PdIn (Cmcm) / DFT (r2SCAN) / mean atomic volume 18 Å³ per atom
Sr2AcTaO6 (P2_1/c, #14) / DFT (r2SCAN) / mean atomic volume 16 Å³ per atom
Ti6CuBi2 (P-62m) / DFT (r2SCAN) / mean atomic volume 19 Å³ per atom
Li2PoS3 (P2_1/c, #14) / DFT (r2SCAN) / mean atomic volume 21 Å³ per atom
GdHICl (P-3m1) / r2SCAN+rVV10 / mean atomic volume 23 Å³ per atom
Ca4Cu3Al (Pmm2) / DFT (r2SCAN) / mean atomic volume 25 Å³ per atom
La2Ga6Sn (P-3m1, #164) / DFT (r2SCAN) / mean atomic volume 22 Å³ per atom
Gd2Cu(SO4)2(TeO3)2 (P-1, #2) / DFT (r2SCAN) / mean atomic volume 14 Å³ per atom [observed: volume = 13.49 Å³/atom (100 K, diffraction)]
ordered Sr2FeW0.2Mo0.8O6 (P-1, #2) / r2SCAN+U / mean atomic volume 12 Å³ per atom
CsRu(PO4)2 (P-3, #147) / DFT (r2SCAN) / mean atomic volume 16 Å³ per atom
Ti2VIr (P4/mmm) / DFT (r2SCAN) / mean atomic volume 15 Å³ per atom
NaGeAsSe3 (P2_1/m, #11) / r2SCAN+rVV10 / mean atomic volume 24 Å³ per atom
C36H24Cl4N2O8 (P-1, #2) / r2SCAN+rVV10 / mean atomic volume 10 Å³ per atom
CsAcAu2Sb2 (P-3m1, #164) / r2SCAN+rVV10 / mean atomic volume 32 Å³ per atom
La2AuSn3 (Fmmm) / DFT (r2SCAN) / mean atomic volume 28 Å³ per atom
KIr(PO4)2 (C2/m, #12) / DFT (r2SCAN) / mean atomic volume 14 Å³ per atom
Cs2CuCl5 (I4mm, #107) / r2SCAN+rVV10 / mean atomic volume 31 Å³ per atom
Ti3PdC (Cmcm, #63) / DFT (r2SCAN) / mean atomic volume 14 Å³ per atom
Tb5Si3B (P6_3/mcm, #193) / DFT (r2SCAN) / mean atomic volume 23 Å³ per atom
C9H7Mo2N7O6 (P-1, #2) / r2SCAN+rVV10 / mean atomic volume 11 Å³ per atom
MnFeGa (Pnma, #62) / DFT (r2SCAN) / mean atomic volume 13 Å³ per atom
WPdPt2 (P4/mmm) / DFT (r2SCAN) / mean atomic volume 15 Å³ per atom
CrV2S6 (P2/c, #13) / r2SCAN+rVV10 / mean atomic volume 18 Å³ per atom
NbPd2Pt5 (I4/mmm) / DFT (r2SCAN) / mean atomic volume 15 Å³ per atom